{"formula": "tetragonal Ag₂Ba₂Br₂SeTe", "sg": "P4mm", "xc": "DFT (PBEsol)", "minimum optical phonon frequency ω_min at the Γ point (imaginary modes negative) [cm^-1]": 19.39}
{"formula": "rutile-type IrO₂", "case": "+1% uniaxial strain along [110]", "xc": "DFT-LDA", "mean atomic volume [Å³ per atom]": 10.5, "measured": "unstrained IrO2 (P42/mnm): volume = 10.68 Å³/atom (diffraction)"}
{"formula": "CrCo3", "sg": "Pm-3m", "case": "on the lattice of CrPd3", "xc": "r2SCAN meta-GGA", "mean nearest-neighbour distance [Å]": 2.753, "avg. NN distance at the Co site (12 neighbors) [Å]": 2.753}
{"formula": "tetragonal GaInLa₂", "sg": "P4/mmm", "xc": "r2SCAN+D3(BJ)", "DOS within ~0.2 eV of EF [states/eV per atom]": 0.501, "average Fermi velocity [10⁵ m/s]": 3.928}